Computed values

## MoMnIrNi [Pmmm]
MACE-MPA-0 (machine-learned potential) results
remark: without LO-TO splitting
top optical phonon: 224 cm⁻¹

## YNiAs [P63/mmc]
PET-OMat-S (machine-learned potential) results
remark: without LO-TO splitting
top optical phonon: 262 cm⁻¹

## ordered Mg$_{0.4}$Cd$_{0.6}$Te [I$\bar{4}$m2], +2.4% uniaxial strain parallel to [100]
PBEsol results
remark: without LO-TO splitting
top optical phonon: 268 cm⁻¹

## Cu$_{2}$In$_{3}$ [P$\bar{3}$m1], cell parameters taken from Ni$_{2}$In$_{3}$
r²SCAN results
remark: without LO-TO splitting
top optical phonon: 211 cm⁻¹

## LiBaScSb2 [I-4m2]
MACE-MPA-0 (machine-learned potential) results
remark: without LO-TO splitting
top optical phonon: 294 cm⁻¹

## TiW$_{3}$ [Immm]
HSE06 results
remark: without LO-TO splitting
top optical phonon: 307 cm⁻¹

## HfSn$_{3}$S$_{3}$Se$_{5}$ [P3m1]
rVV10 results
remark: without LO-TO splitting
top optical phonon: 297 cm⁻¹

## Mg$_{2}$Zn$_{2}$STe$_{3}$ [Pmm2]
MACE-MPA-0 (machine-learned potential) results
remark: without LO-TO splitting
top optical phonon: 309 cm⁻¹

## CaHfPt2Sn [I-4m2], on the lattice of CaTiPt2Sn
PBEsol results
remark: without LO-TO splitting
top optical phonon: 212 cm⁻¹

## ordered Sn$_{1.5}$Si$_{1.5}$Pb [Amm2]
LDA results
remark: without LO-TO splitting
top optical phonon: 397 cm⁻¹

## NbW$_{3}$RuC$_{5}$ [P3m1]
PBEsol results
remark: without LO-TO splitting
top optical phonon: 746 cm⁻¹

## rocksalt GaTe [Fm$\bar{3}$m], (001) biaxial strain, ε = +0.75%
optPBE-vdW results
remark: without LO-TO splitting
top optical phonon: 80 cm⁻¹
observed: unstrained GaTe (monoclinic layered, C2/m): highest zone-centre phonon = 283 cm⁻¹ (single crystal, 300 K, micro-Raman)

## ordered Sn$_{0.25}$Ge$_{0.625}$Si$_{0.125}$ [P3m1], +1.5% uniaxial strain parallel to [0001]
PBEsol results
remark: without LO-TO splitting
top optical phonon: 356 cm⁻¹

## YbMn2Sb2 [P-3m1]
MACE-MPA-0 (machine-learned potential) results
remark: not the ground state; without LO-TO splitting
top optical phonon: 153 cm⁻¹

## Sc$_{2}$NiAl [Pmm2]
HSE06 results
remark: without LO-TO splitting
top optical phonon: 373 cm⁻¹

## BiAsSe [C2/m], P = 1.5 GPa
LDA results
remark: without LO-TO splitting
top optical phonon: 207 cm⁻¹

## GaBP2 [P3m1], +2% uniaxial strain along [1-100]
PBEsol results
remark: without LO-TO splitting
top optical phonon: 705 cm⁻¹

## PtNi$_{2}$Zn [I$\bar{4}$m2]
r²SCAN results
remark: without LO-TO splitting
top optical phonon: 245 cm⁻¹

## Cs4Mg2Zn2As3P [Fmm2]
PET-MAD-S 1.6 (machine-learned potential) results
remark: without LO-TO splitting
top optical phonon: 299 cm⁻¹

## NaCuS [F$\bar{4}$3m]
PET-MAD-S 1.6+D3(BJ) (machine-learned potential) results
remark: without LO-TO splitting
top optical phonon: 309 cm⁻¹

## γ-TiAl, under +3.6% shear between [001] and [110]
r²SCAN results
remark: without LO-TO splitting
top optical phonon: 325 cm⁻¹

## Ni$_{2}$AuPb [P4/mmm]
HSE06 results
remark: without LO-TO splitting
top optical phonon: 187 cm⁻¹

## HfSnSSe$_{3}$ [Cm]
LDA results
remark: without LO-TO splitting
top optical phonon: 295 cm⁻¹

## Zn$_{2}$SiGeSe$_{6}$ [R3]
PET-OMat-S+D3(BJ) (machine-learned potential) results
remark: without LO-TO splitting
top optical phonon: 350 cm⁻¹